Simulation summary

Within rev-vdW-DF2, YSc2N3 (space group Immm) is found to have an E_f of -2.07 eV per atom.

Mg₂ZrTiO₆ (space group Fm-3m) was studied in vdW-DF, where its E_f equals -2.77 eV per atom.

Sr₂HfTiO₆ (space group I4/m) was studied in DFT-LDA, where its E_f equals -3.62 eV per atom.

VHfTaSe6 (space group P3m1) was studied in MACE-MPA-0 (machine-learned potential) (remark: doubtful: it includes the strain energy of another functional's geometry), where its E_f equals -0.89 eV per atom.

Within DFT-LDA, HfTiN₂ (space group P-6m2) (remark: doubtful: it includes the strain energy of another functional's geometry) is found to have an E_f of -2.09 eV per atom.

lutetium monosulfide (space group P6₃/mmc) was studied in r2SCAN+D3(BJ), where its E_f equals -2.13 eV per atom. When LuS (Fm-3m) is measured, the formation enthalpy is -416.6 kJ/mol (powder, 298 K, Knudsen effusion mass spectrometry with Gibbs-Duhem integration).

C15 CaNi₂ (space group Fd-3m) was studied in PET-OMat-S (machine-learned potential), where its E_f equals -0.19 eV per atom.

Within DFT (PBEsol), MnRu₂Al (space group I4/mmm) is found to have an E_f of -0.37 eV per atom.

HfWO4 (space group Pc) was studied in DFT (r2SCAN) (remark: doubtful: it includes the strain energy of another functional's geometry), where its E_f equals -2.78 eV per atom.

Within SevenNet-0 (machine-learned potential), Ru2Nb3C2N3 (space group Amm2) is found to have an E_f of -0.17 eV per atom.

TiTaMoCo9 (space group P4mm) was studied in RPBE (remark: doubtful: it includes the strain energy of another functional's geometry), where its E_f equals -0.09 eV per atom.

Within SevenNet-l3i5 (machine-learned potential), AlIn₃P₄ (space group P-43m) is found to have an E_f of -0.34 eV per atom.

Within rev-vdW-DF2, WReS₄ (space group P-3m1) is found to have an E_f of -0.70 eV per atom.

Hf₃VO₈ (space group Pmmm) was studied in DFT (r2SCAN) (remark: doubtful: it includes the strain energy of another functional's geometry), where its E_f equals -3.43 eV per atom.

Ta2WAl9 (space group Fmmm) was studied in DFT (PBEsol), where its E_f equals -0.23 eV per atom.

InGa₃N₃As (space group P3m1) was studied in PBE+D3(BJ) (remark: doubtful: it includes the strain energy of another functional's geometry), where its E_f equals -0.13 eV per atom.

Within PET-OMat-S (machine-learned potential), TaMoS₂Se₂ (space group P3m1) (remark: doubtful: it includes the strain energy of another functional's geometry) is found to have an E_f of -0.82 eV per atom.

Within PBE+D3(BJ), As₂Sb₂SeTe₅ (space group Cm) is found to have an E_f of -0.05 eV per atom.

Within DFT-LDA, B₄Sb₂AsP (space group P-42m) (remark: doubtful: it includes the strain energy of another functional's geometry) is found to have an E_f of 0.16 eV per atom.

Sn₃SiS₂Se₆ (space group P-3m1) was studied in PET-OMAD-S+D3(BJ) (machine-learned potential), where its E_f equals -0.40 eV per atom.

A15 V₃Pb was studied in SevenNet-0 (machine-learned potential), where its E_f equals 0.26 eV per atom.

Within DFT (r2SCAN), Ga₃P₂As (space group Cm) (Cm atomic arrangement) (remark: doubtful: it includes the strain energy of another functional's geometry) is found to have an E_f of -0.48 eV per atom.

Within LAK, Sr₄As₂O (space group I4/mmm) (remark: doubtful: it includes the strain energy of another functional's geometry) is found to have an E_f of -1.78 eV per atom.

Within TPSS, AgNbP2 (space group R-3m) (remark: doubtful: it includes the strain energy of another functional's geometry) is found to have an E_f of -0.14 eV per atom.